Crystal & Symmetry & Case & experiment & Method & Remark & Result \\
\hline
ordered HgS0.25Te0.75 & C2/m & - & - & HSE & - & computed energy gap 0.00 eV \\
Pt4Pd6LiCu & I4/mmm & - & - & MACE-MPA-0 (machine-learned potential) & without LO-TO splitting & ω_max(Γ) 401 1/cm \\
Ag-Ir-Cu-Al compound Ag2IrCuAl2 & F222 & - & - & GGA-PBEsol & without LO-TO splitting & ω_max(Γ) 371 1/cm \\
K-Na-Ca-Sn compound KNaCaSn & F-43m & - & - & AM05 & - & electron effective mass 0.23 mₑ \\
Cs2AgRhCl6 & Fm-3m & on the lattice of Cs2KRhCl6 & - & r²SCAN & doubtful & mean clamped-ion dielectric constant 3.929; polarization-averaged long-wavelength refractive index 1.982 \\
Mo-Pd compound MoPd4 & I4/m & - & - & HSE & - & ΔE_f -0.12 eV atom⁻¹ \\
Ag2HgSnSTe3 & Cm & at 4 GPa & - & HSE & - & computed energy gap 0.89 eV \\
ordered Zn0.25Mg0.75Se0.25Te0.75 & Pmm2 & - & - & r²SCAN & - & atomic volume 30.6 Å³/atom \\
ordered Ga0.4In0.4Al0.2N & R-3m & - & - & GGA-PBEsol & doubtful & hole conductivity effective mass (directional harmonic mean) 0.647 mₑ \\
Ti-Fe-Au compound TiFe4Au & F-43m & - & - & r²SCAN & doubtful & magnetic moment 1.48 μB per atom \\
B4P2AsSb & R3m & - & - & optB88-vdW & - & electron effective mass 0.33 mₑ \\
Cs2Li4Br3Cl3 & I222 & - & - & PET-OMAD-S (machine-learned potential) & - & transverse wave speed c_T in a polycrystalline solid 1.625 km/s; Debye temperature (elastic) 181.1 K \\
Ni3Se5O & R3 & - & - & optB88-vdW & - & density of states N(E) averaged over approximately E_F ± 0.4 eV 0.564 states/eV per atom \\
Sc2InBN4 & Pm & - & - & GGA-PBEsol & without LO-TO splitting & ω_max(Γ) 1074 1/cm \\
Ta-Mo-W compound TaMo4W & Amm2 & - & - & HSE & - & computed energy gap 0.00 eV \\
Ba2Sr2AsSbI2 & P2/m & on the lattice of Ba2Sr2AsSbBr2 & - & DFT-LDA & - & computed energy gap 0.74 eV \\
monoclinic AgCNS & - & - & volume = 17.71 Å³/atom (diffraction) & DFT-LDA & - & atomic volume 16.2 Å³/atom \\
V-Au compound V8Au & I4/mmm & - & - & GGA-PBEsol & - & density of states N(E) averaged over approximately E_F ± 0.2 eV 0.988 states/eV per atom; polycrystalline shear modulus in the Voigt-Reuss-Hill approximation 70.09 GPa; Hill-averaged Young's modulus 188.5 GPa; single-crystal elastic constant C11 298.6 GPa; single-crystal elastic constant C12 158.9 GPa; single-crystal elastic constant C13 151.6 GPa \\
LaH2I & P-3m1 & - & - & DFT-LDA & - & atomic volume 19.5 Å³/atom \\
MgGeAs2 & Pna2_1 & - & - & HISS & - & electron effective mass 0.37 mₑ \\
V-Pd-Pt compound VPd2Pt & P4/mmm & -1.6% biaxial strain in the (100) plane & - & r²SCAN & - & magnetic moment 0.34 μB per atom \\
γ′-Co4N & - & +3% biaxial strain in the (111) plane, other dimensions held & - & GGA-PBEsol & - & min. optical phonon freq. at Γ (imag. as negative) 85.63 1/cm \\
Ga2S2Se & Cc & -2% biaxial strain in the (001) plane & - & GGA-PBEsol & - & min. optical phonon freq. at Γ (imag. as negative) 59.87 1/cm \\
Sn2BiSbSe5 & R3m & - & - & DFT-LDA & - & ΔE_f -0.30 eV atom⁻¹ \\
Ir2CoNi & C2/m & - & - & r²SCAN & without LO-TO splitting & ω_max(Γ) 262 1/cm \\
ordered Si0.5Sn0.5 & Imm2 & -4.5% uniaxial strain along [001], other dimensions held & - & GGA-PBEsol & - & strain-induced change in total energy 16.77 meV per atom; σ (uniaxial, tension positive) -4.025 GPa \\
ordered Cd0.5Hg0.5Se0.25S0.5Te0.25 & Pm & -1% uniaxial strain along [010] & - & GGA-PBEsol & - & strain-induced change in total energy 0.388 meV per atom; σ (uniaxial, tension positive) -0.442 GPa \\
barium titanium fluoride (BaTiF6) & Cmme & - & - & r2SCAN+D3(BJ) & - & ΔE_f -3.86 eV atom⁻¹ \\
ordered Nb0.5Ta0.5Al & Cmmm & - & - & rev-vdW-DF2 & - & density of states N(E) averaged over approximately E_F ± 0.2 eV 0.477 states/eV per atom; mean carrier speed at the Fermi energy 4.741 10⁵ m/s \\
Li3TaO4 & C2/m & -1% biaxial strain in the (001) plane & unstrained Li3TaO4 (C2/c): volume = 9.43 Å³/atom (293 K, diffraction) & MACE-MPA-0 (machine-learned potential) & - & atomic volume 9.6 Å³/atom \\
titanium vanadium silicide (TiVSi) & P4/nmm & -2% uniaxial strain along [100] & - & r²SCAN & - & atomic volume 14.4 Å³/atom \\
Ge2Sn4SiC & Amm2 & +0.8% uniaxial strain along [100] & - & HSE & - & computed energy gap 0.00 eV \\